Computed values

- C15 YRh2: DFT-PBEsol lattice parameter a 7.444 angstrom, density 9.493 g cm⁻³, nearest-neighbor distance averaged over all atoms 2.783 angstrom; vs measured: a = 7.498 Å (diffraction)
- Sn2O (P-3m1): CHGNet 0.3.0 (machine-learned potential) volume per atom 21.2 A^3/atom
- HfRh3 (Pm-3m): PBE+SOC density of states N(E) averaged over approximately EF ± 0.2 eV 0.908 states/eV per atom, mean magnitude of the group velocity on the Fermi surface 4.134 10⁵ m/s
- In2NP (P3m1): PET-OMAD-S (machine-learned potential) (remark: without LO-TO splitting) top zone-centre optical mode 480 cm^-1